Simulation summary

compound	space group	case	experimental value	functional	remark	result
AlB2-type tantalum diboride	No. 191	-3% isotropic strain within the (112̄0) plane	-	LDA	-	density of electronic states g(E) within roughly 0.2 eV on either side of the Fermi level 0.295 states/eV per atom; mean Fermi velocity ⟨vF⟩ 9.301 10⁵ m/s; intraband plasma frequency ωp (isotropic average) 9.328 eV; directionally averaged resistivity–mean free path product 5.846 10⁻¹⁶ Ω m²
Ag₃Sn	No. 221	-	Ag3Sn (Pmmn): band gap = 0 eV (a metal, no gap)	RPBE	-	computed Eg 0.0 eV
ZrCoSb	No. 216	same cell size and shape as TiCoSb	-	WC	-	computed Eg 1.1 eV
MoRuRhAl	No. 99	-	-	r2SCAN+rVV10	-	density of electronic states g(E) within roughly 0.2 eV on either side of the Fermi level 0.625 states/eV per atom; mean Fermi velocity ⟨vF⟩ 5.006 10⁵ m/s
NbWGe4	P4/mmm	-	-	r2SCAN	-	density of electronic states g(E) within roughly 0.2 eV on either side of the Fermi level 0.283 states/eV per atom; intraband plasma frequency ωp (isotropic average) 3.942 eV; unscreened plasma energy in the basal plane 4.458 eV; ħω_p,c 2.621 eV; directionally averaged resistivity–mean free path product 19.94 10⁻¹⁶ Ω m²; in-plane ρλ product 15.66 10⁻¹⁶ Ω m²
AlWCN	No. 156	-	-	PET-MAD-S 1.6 (machine-learned potential)	-	stiffness matrix element C44 54.26 GPa; polycrystalline Poisson's ratio ν (Hill average) 0.326; polycrystalline longitudinal elastic wave velocity vl 6.465 km s⁻¹; isotropic aggregate VS 3.283 km s⁻¹; θD from elastic constants 482.2 K
zincblende cadmium selenide	No. 216	at a pressure of 4 GPa	CdSe (P63mc) at ambient pressure: volume = 28.05 Å³/atom (diffraction)	LDA	-	volume per atom 26 Å³/atom
CuAl2-type Ta₂Ni	-	-	-	PBEsol	-	electron-phonon resistivity at 300 K 46 μΩ-cm
ZrWC	No. 156	-	-	PBE	-	formation energy from the elements -0.4 eV/atom
MgAlSi	No. 129	-	-	PBEsol	without LO-TO splitting	top zone-centre optical mode 362 1/cm
CuPt-ordered GaAlAs2	R3m	-	-	PBE+D3(BJ)	-	volume per atom 23 Å³/atom
TlCl	Fm-3m	-	TlCl (Pm-3m): hole mass = 0.98 m_e (along perpendicular to [100], polaron mass, X point, perpendicular to 100, cyclotron resonance)	WC	-	harmonic mean of the directional hole effective masses 0.413 mₑ
ZrHfCN	No. 123	same cell size and shape as TiHfCN	-	PBEsol	-	nearest-neighbor distance averaged over all atoms 2.201 Å; ⟨dNN⟩ (Zr site, 6-fold coordination) 2.208 Å
cubic boron arsenide	No. 216	uniaxially strained by -0.75% along [110]	unstrained BAs (F-43m): volume = 13.63 Å³/atom (diffraction)	r2SCAN	-	volume per atom 14 Å³/atom
fluorite-type SrCl2	Fm-3m	at 3 GPa	SrCl2 (Fm-3m) at ambient pressure: band gap = 7.5 eV (Cl K and L2)	LDA	-	computed minimum vertical band gap 5.085 eV
ScInAlN3	P3m1	-	-	LDA	-	K0 227 GPa
Sm-type lithium	-	+3.38% [112̄0]/[0001] shear strain	-	AM05	-	density of electronic states g(E) within roughly 0.2 eV on either side of the Fermi level 0.502 states/eV per atom; mean Fermi velocity ⟨vF⟩ 7.712 10⁵ m/s
ScAuGe	No. 186	-	-	r2SCAN	-	formation energy from the elements -0.8 eV/atom
zincblende aluminum phosphide	-	-0.8% isotropic strain within the (110) plane	-	PET-OMAD-S (machine-learned potential)	-	volume per atom 20 Å³/atom
calcium cyanamide	No. 166	-	-	PBE0@PBE	-	computed minimum vertical band gap 6.423 eV
NaCl-type calcium selenide	-	at a pressure of 3 GPa	-	r2SCAN	-	harmonic mean of the directional hole effective masses 0.414 mₑ
ordered Cs₀.₇₅K₀.₂₅H	No. 221	-	-	PET-OMAD-S (machine-learned potential)	-	θD from elastic constants 168.9 K
ε-hafnium dihydride	-	-	-	RPBE	-	density of electronic states g(E) within roughly 0.2 eV on either side of the Fermi level 0.192 states/eV per atom; mean Fermi velocity ⟨vF⟩ 4.584 10⁵ m/s
zincblende beryllium selenide	No. 216	at a pressure of 5 GPa	BeSe (F-43m): highest zone-centre phonon = 501 cm⁻¹ (film, Raman scattering)	r2SCAN	without LO-TO splitting	top zone-centre optical mode 533 1/cm